Calculated properties

LiScVS4 (space group P2/m), on the lattice of LiScNbS4 by GGA-PBEsol -> net magnetic moment 0.14 μB per atom
Hf₂TiVN₄ (space group Cmmm), +2% biaxial strain in the (001) plane by RPBE -> net magnetic moment 0.13 μB per atom
FeNi₂TeO₆ (space group R3), +2% biaxial strain in the (0001) plane by PBE+U (remark: not the ground state; doubtful) -> net magnetic moment 0.81 μB per atom
IrCo₂ (space group P-3m1), at 10 GPa by GGA-PBE (remark: not the ground state) -> net magnetic moment 1.07 μB per atom
Fe₂Co₃Ni (space group P3m1), +1.5% biaxial strain in the (11-20) plane by LDA -> net magnetic moment 1.76 μB per atom
FePd (space group R-3m) by LDA (VWN) -> net magnetic moment 1.60 μB per atom [measured: FePd (disordered fcc, Fm-3m): saturation moment per atom = 1.5 μB (298 K, atomically disordered)]
Fe₃Ni₂ (space group P4/mmm), -2% biaxial strain in the (001) plane by GGA-PBEsol -> net magnetic moment 1.65 μB per atom [measured: unstrained Fe0.6Ni0.4 (alloy, Fm-3m): saturation moment per atom = 1.8 μB (experimental value quoted from Swartzendruber et al.)]
Cu₃V₂FeO₆ (space group C2/m) by r²SCAN -> net magnetic moment 0.00 μB per atom
MgCeLuGe2 (space group Cmmm) by GGA-PBEsol -> net magnetic moment 0.10 μB per atom
Ni₂Ga₂N (space group P4/mmm), on the lattice of Ni2Fe2N by r²SCAN -> net magnetic moment 0.00 μB per atom
Cu₂MnV₃O₈ (space group P31c) by PBE+U -> net magnetic moment 0.57 μB per atom
CdMn3Te4 (space group P-3m1), spins alternating (10-10) planes by GGA-PBE -> net magnetic moment 0.00 μB per atom
Bi2FeAlSe6 (space group R3) by rSCAN -> net magnetic moment 0.50 μB per atom
FeCo (space group R-3m) by revTPSS -> net magnetic moment 2.16 μB per atom [measured: FeCo (ordered CsCl type, Pm-3m): saturation moment per atom = 2.5 μB (298 K, atomically ordered, approximate value)]
FePt₂Cu (space group P4/mmm) by WC (remark: not the ground state) -> net magnetic moment 0.98 μB per atom
Mn₃SnN (space group R-3m), +1.5% biaxial strain in the (0001) plane by LAK -> net magnetic moment 0.00 μB per atom [measured: unstrained Mn3SnN (perovskite, Pm-3m): saturation moment per atom = 0.396 μB (ferromagnetic, per Mn atom)]
Ca₂NdIn (space group Fm-3m) by GGA-PBE -> net magnetic moment 1.17 μB per atom
EuRhTl (space group Pnma) by PBE+U -> net magnetic moment 2.35 μB per atom
B2 SmCd by GGA-PBEsol -> net magnetic moment 2.97 μB per atom [measured: saturation moment per atom = 0.025 μB (polycrystal, 77 K, magnetization)]
Fe7Ge4 (space group P-6m2), +0.5% biaxial strain in the (11-20) plane by GGA-PBE -> net magnetic moment 1.18 μB per atom
FeIr₃Sn₄ (space group R3) by GGA-PBEsol (remark: not the ground state) -> net magnetic moment 0.17 μB per atom
NaCrZn₃Si (space group C2/m) by GGA-PBE -> net magnetic moment 0.00 μB per atom
BaPbRu2O6 (space group I-42m) by GGA-PBE -> net magnetic moment 0.33 μB per atom
tetragonal SrRuO₃ (space group I4/mcm), +1.5% uniaxial strain along [100] by HSE06 -> net magnetic moment 0.40 μB per atom [measured: unstrained SrRuO3 (Pnma): saturation moment per atom = 0.32 μB]
Pb₂Ir₂O₅ (space group P4/mmm) by GGA-PBE -> net magnetic moment 0.17 μB per atom
CuAlCr4S8 (space group F-43m), +1% biaxial strain in the (111) plane by GGA-PBEsol -> net magnetic moment 0.85 μB per atom
CoCu (space group P3m1) by GGA-PBE -> net magnetic moment 0.80 μB per atom
Co₂ReGa (space group Fm-3m) by GGA-PBEsol -> net magnetic moment 0.90 μB per atom
VSe₂ (space group P-3m1) by r²SCAN -> net magnetic moment 0.00 μB per atom
Ti₆Co₃Al₇ (space group Pmm2), at 10 GPa by GGA-PBE -> net magnetic moment 0.00 μB per atom
Fe₇Ni (space group Im-3m), +1.6% biaxial strain in the (111) plane by RPBE -> net magnetic moment 2.37 μB per atom
MnAs₂O₄ (space group P4₂/mbc) by PBE+U -> net magnetic moment 0.00 μB per atom